Computed values

* Zn3P2 (zinc phosphide) (Ia-3, no. 206): PBE formation energy -0.18 eV/atom [experiment: Zn3P2 (P42/nmc): formation enthalpy = -160 kJ/mol (298 K, thermochemical tables)]
* BAl3N4 (Pmm2, no. 25): r2SCAN volume 9.2 Å³/atom